Simulation summary

Within DFT-PBE, Mo$_6$CoAl in Pm$\bar{3}$, no. 200 is found to have a volume of 14.9 Å³ per atom.
Within DFT-PBE, In$_3$Al$_2$As$_2$Sb$_3$ in R3m, no. 160 is found to have a volume of 31.1 Å³ per atom.
Within DFT-PBEsol, CoCu$_3$ in Pmmm, no. 47 is found to have a volume of 11.2 Å³ per atom.
InGaN2 in P-4m2 was studied in SevenNet-0 (machine-learned potential), where its volume equals 13.8 Å³ per atom.
CoZnAsBr in R3m, no. 160 was studied in DFT-PBEsol, where its volume equals 19.5 Å³ per atom.
Within DFT-PBEsol, W$_2$MoSi$_6$ in C222, no. 21 is found to have a volume of 13.3 Å³ per atom.
WSSe in Cm was studied in PET-OMAD-S+D3(BJ) (machine-learned potential), where its volume equals 17.7 Å³ per atom.
AlTaO4 in C2/m was studied in MACE-MPA-0 (machine-learned potential), where its volume equals 12.2 Å³ per atom. In experiments on it, the volume is 11.73 Å³/atom (diffraction).